First-principles data

r²SCAN predicts that Mg4Ge4SN7 (P1) (far pair) (remark: doubtful: the cell isn't fully relaxed) has an E(pair) − E(isolated defects) of -0.522 eV.
r²SCAN predicts that the Mn_Zr defect (site 1 of 2) in ordered Hf0.25Zr0.5Ti0.25Si (Pm) (substituted fraction x = 1/8) (remark: doubtful: it includes the strain energy of another functional's geometry) has an energy of substitution of 2.19 eV.
In the lab, Cs2AgInBr6 (Fm-3m) shows a = 11 Å (cubic double perovskite, powder, XRD). GGA-PBEsol gives cubic double perovskite cesium silver indium bromide an a-axis lattice constant of 10.91 Å, a ρ of 4.944 g/cm3, a mean nearest-neighbour distance of 2.935 Å and an average distance between Br and its 2 nearest neighbours of 2.729 Å.
GGA-PBEsol predicts that a 2D form of Ga6Se3Te2S has an average in-plane Young's modulus Y_2D of 68.18 N/m.
GGA-PBE predicts that W2MoSi6 (Immm) has an a-axis lattice constant of 3.224 Å, a b lattice parameter of 7.865 Å and a c-axis length of 9.671 Å.
LDA predicts that ordered KBr0.75Cl0.25 (Pm-3m) has a mean clamped-ion dielectric constant of 2.597, a long-wavelength refractive index n_∞ averaged over polarisation directions of 1.611 and a refractive index difference n_e − n_o of 0.000.
PET-MAD-S 1.6 (machine-learned potential) gives K3MgCd2F9 (P-3m1) a cell volume per atom of 15.2 A^3/atom.
r²SCAN gives the S_N defect in ZrNbN2 (P-6m2) (substituted fraction x = 1/18) an energy of substitution of 2.65 eV.
GGA-PBEsol gives the Ir_Ta defect (site 1 of 2) in LuScTa2O8 (P2) (substituted fraction x = 1/4) a total spin moment per cell of 2 Bohr magnetons and a highest spin magnetic moment among all atomic sites of 1.071 Bohr magnetons.
SCAN predicts that NaLiSr6Ir2O12 (R32) has a density of states within about 0.4 eV of the Fermi energy of 0.584 states/eV per atom and a highest spin magnetic moment among all atomic sites of 0.000 Bohr magnetons.
GGA-PBEsol predicts that the FeB-type zirconium monosilicide (100) surface (slab thickness = 7.0 Å) has a density of states within about 0.2 eV of the Fermi energy of 0.540 states/eV per atom.
r²SCAN predicts that bcc lithium metal has a density of states within about 0.4 eV of the Fermi energy of 0.448 states/eV per atom.
r²SCAN predicts that the HfPtSi (110) surface (Pnma) (slab thickness = 10.0 Å) has a workfunction of 4.10 eV.
Experimentally, In0.5Al0.5P (zincblende random alloy, F-43m) has a smallest direct gap of 2.6 eV (film, low-temperature optical absorption). optB88-vdW gives CuPt-type In0.5Al0.5P a calculated smallest valence-to-conduction band gap at the same k-point of 1.570 eV.
r²SCAN predicts that a neutral Zr vacancy in ZrRuO4 (Cmmm) (24-atom cell) (remark: doubtful: the moment doesn't fit the electron count, so bands are partly filled on this k-mesh) has a total spin moment per cell of 1.375 Bohr magnetons and a highest spin magnetic moment among all atomic sites of 1.330 Bohr magnetons.
EAM (force field) gives the AgAl (0001) surface (R-3m) (slab thickness = 9.0 Å) a γ_surf of 0.81 J m-2.
GGA-PBEsol gives the Ag_Zn defect in α-zinc chloride (substituted fraction x = 1/10) an a-axis lattice constant of 5.988 Å, a c-axis length of 8.944 Å, an avg. dopant–NN distance (4 neighbors) of 2.411 Å and a relative change in mean atomic volume of 6.048 %.
r²SCAN predicts that the Si_Ge^0 defect in ordered Ge0.25Si0.75 (R3m) (supercell of 28 atoms, under silicon-rich conditions) (remark: doubtful: it includes the strain energy of another functional's geometry) has a formation energy of 0.04 eV.
MACE-MPA-0 (machine-learned potential) gives the Bi_Sn defect in a sheet of SnMgTiTe4 (substituted fraction x = 1/4) an energy of substitution of 0.40 eV.
PET-OMAD-S (machine-learned potential) predicts that a 2D form of Ge2P2Te (P-3m1) (1L) (remark: doubtful: it includes the strain energy of another functional's geometry) has an E_form of 0.17 eV atom⁻¹.
r²SCAN+rVV10 gives BaHgPb (C2/m) (remark: doubtful: it includes the strain energy of another functional's geometry) an E_form of -0.64 eV atom⁻¹.
As measured, Sb2Se1.5S1.5 (alloy, Pnma) has a band gap of 1.33 eV (nanostructure, optical absorption). PBE0@PBE gives ordered Sb2Se1.5S1.5 (Pmn2_1) a calculated energy gap of 1.98 eV.
LDA predicts that a (11-20) slab of IGZO (InGaZnO4) (R3m) (slab thickness = 4.9 Å) has a γ_surf of 1.43 J m-2.
r²SCAN gives ZrTi2NbN4 (R3m) a density of states within about 0.2 eV of the Fermi energy of 0.387 states/eV per atom.
GGA-PBEsol gives Ca2GaTaO6 (I4/m) (remark: doubtful) a m_h* (harmonic average over directions) of 2.279 m_0.
GGA-PBEsol gives the (100) surface of W2CoB2 (Immm) (7.9 Å film) a calculated energy gap of 0.00 eV.
PET-MAD-S 1.6 (machine-learned potential) gives Zn2AsI (P3m1) a C44 of 8.57 GPa.
PBE+D3(BJ) gives the In2AlP3 (100) surface (Imm2) (slab thickness = 8.1 Å) (remark: doubtful: it includes the strain energy of another functional's geometry) a γ_surf of 0.93 J m-2.
HSE03 predicts that a 2D form of germanium telluride (GeTe) has an ionization potential of 4.35 eV.
GGA-PBE predicts that ordered Hf0.5Ti0.5N (P4/nmm) has a cell volume per atom of 10.8 A^3/atom.
GGA-PBE predicts that K2NiF4-type Sr2MnO4 (remark: not the ground state) has a total magnetic moment per atom of 0.43 μB per atom.
TPSS gives HfTi2N3 (P-3m1) a density of states within about 0.4 eV of the Fermi energy of 0.370 states/eV per atom.